Computed values

Crystal; Symmetry; System; expt.; Method; Theoretical electronic band gap [eV]
CdZn2S2Se; C222; +1.5% biaxial strain in the (001) plane, other dimensions held; -; HISS; 2.25
YInSbAsO8; I-4m2, no. 119; -; -; HSE06; 3.48
ordered CaSn0.5Ge0.5S2; P2/m, no. 10; -; -; B3LYP; 2.38
NiSi; Pmmn, no. 59; +4.5% [010]/[100] shear strain; unstrained NiSi (Pnma): band gap = 0 eV (metallic, no gap); MN12-SX; 0.00
MgCaO2; Pmmn, no. 59; -; -; HSE06; 5.91
Yb6NbO12; R-3, no. 148; -; -; HSE06; 0.00
AgGaSe2; P42/m, no. 84; -; AgGaSe2 (I-42d): band gap = 1.7 eV (optical absorption edge); DD-RSH-CAM; 4.05
RuRh2Pt; I-4m2; -; -; HSE06; 0.00